Computed values

Compound	Symmetry	Case	measured	Functional	Theoretical lowest direct band-gap energy E$_{dir}$ [eV]
SrGaPO	P3m1	in the BaGaPO lattice	-	evGW@r2SCAN	2.875
Si3Ge2Sn	I-4m2	+1.2% uniaxial strain along [001]	-	B3LYP	1.384
Li$_2$YBiTe$_4$	P2/m	-	-	rMS-RPBEl	1.565
YSc2InN4	P4mm	-	-	MS0	0.941
ordered Cs$_2$Se$_{0.5}$Te$_{0.5}$	P4/mmm	-	-	HSE06 hybrid DFT	2.569
Ga5As3Sb2	I-4m2	-	GaAs0.6Sb0.4 (alloy, F-43m): band gap = 0.95 eV (298 K, E0 transition; flash-evaporated films and bulk samples, optical measurement)	HSE06 hybrid DFT	0.863
hexagonal InGaO$_3$	P6$_3$/mmc	-0.75% strain applied along the [11$\bar{2}$0] axis	unstrained InGaO3 (β-Ga2O3 type, C2/m): band gap = 3.3 eV (approximate)	HSE06 hybrid DFT	3.540
gallium nitride	R3m	under 5 GPa	GaN (2H, P63mc) at ambient pressure: band gap = 3.4 eV	r2SCAN meta-GGA	2.402
LiNbO3-type ZnGeO3	R3c	-1% uniaxial strain along [11-20]	-	PBEsol+U	2.118
ordered Mg$_{0.5}$Zn$_{0.5}$O	P6$_3$mc	under 1.5 GPa	Mg0.5Zn0.5O (alloy, P63mc): band gap = 4.5 eV (film)	TPSSh	2.701
NaGeAs	R3m	-	-	HSE06 hybrid DFT	1.194
Cs2SrI3Cl	Immm	-	-	DFT (PBEsol)	3.943